DFT results

Formula & Symmetry & System & Method & Remark & Result & experiment \\
\hline
LiSbO2 & P4mm & +0.8% [110] uniaxial strain & HSE06@PBE & doubtful: the step to a band edge, which was taken from another method's bands, may not hold here & calculated energy gap 1.88 eV & - \\
Ag2CuSn & Pmn2_1 & 12 GPa & CHGNet 0.3.0 (machine-learned potential) & - & volume per atom 16.2 Å3/atom & - \\
SnSiO4 & Cmmm & - & PBE0@PBE & - & calculated energy gap 4.45 eV & - \\
Zr3AlC2 MAX phase & - & - & DFT-PBEsol & - & ΔEf -0.82 eV/atom & - \\
EuPd2Ge2 & P4/nmm & 4 GPa & DFT-PBE & - & highest spin magnetic moment among all atomic sites 6.474 μ_B & - \\
cadmium(II) oxide & P4_2/mnm & - & PET-MAD-S 1.6 (machine-learned potential) & - & volume per atom 16.9 Å3/atom & CdO (Fm-3m): volume 12.94 Å³/atom (diffraction) \\
yttrium orthoaluminate & R-3c & - & DFT-PBE & - & crystal density 5.236 g/cm³; mean nearest-neighbour distance 1.978 angstrom; cell parameter a 5.311 angstrom; c 12.77 angstrom; mean distance between the aluminum site and the 6 closest atoms 1.911 angstrom & YAlO3 (orthorhombic perovskite, Pnma): density 5.35 g/cm³ \\
SnSiC2 & P63mc & - & PBE+D3 & - & electron effective mass 0.35 m_0 & - \\
SiGe & P-6m2 & - & Tersoff (force field) & - & C44 50.08 GPa; Poisson's ratio from the Hill-averaged bulk and shear moduli 0.235; HV (empirical estimate) 8.363 GPa; polycrystalline longitudinal elastic wave velocity vl 6.381 km s⁻¹; isotropic aggregate VS 3.754 km s⁻¹; Debye characteristic temperature from elastic data 447.0 K & - \\
WMo & Pmm2 & - & DFT-PBEsol & - & cell parameter a 4.444 angstrom; unit-cell parameter b 4.446 angstrom; c 6.280 angstrom; crystal density 14.98 g/cm³; mean nearest-neighbour distance 2.719 angstrom; shortest W–neighbor distance in the first coordination shell 2.718 angstrom & - \\
PbSi6C7 & R3m & - & MACE-MPA-0 (machine-learned potential) & - & lowest zone-center optical phonon frequency (negative if imaginary) 62.55 cm⁻¹ & - \\
Ga2AlAs3 & P3m1 & -1% uniaxial strain along [11-20] & GFN1-xTB (tight binding) & - & volume per atom 23.1 Å3/atom & - \\
CsGaO2 & Fd-3m & 5 GPa & DFT-PBEsol & - & calculated energy gap 3.49 eV & - \\
AgGaSSe & - & two-dimensional structure, lattice fixed to that of InGaSSe & PBE+D4 & - & DOS within ~0.2 eV of EF 0.730 states/eV per atom & - \\
Hf3ZrO8 & P-4m2 & biaxial ε∥ = -3%, (001) plane & DFT-PBE & - & volume per atom 10.9 Å3/atom & - \\
CoCuInSb & Pmn2_1 & biaxial ε∥ = -1.2%, (001) plane & DFT-PBE & - & calculated energy gap 0.00 eV & - \\